First-principles data

Formula, Space group, Case, Method, Result, measured
Al5MoRh4, P4/mmm, -, DFT-PBEsol, net magnetic moment 0.06 μB/atom, -
cubic caesium silver bismuth bromide, Fm-3m, (111) plane strained biaxially by +2%, DFT-PBEsol, computed smallest direct gap 2.146 eV, "Cs2AgBiBr6 (Fm-3m): smallest direct gap = 2.5 eV (film, optical absorption)"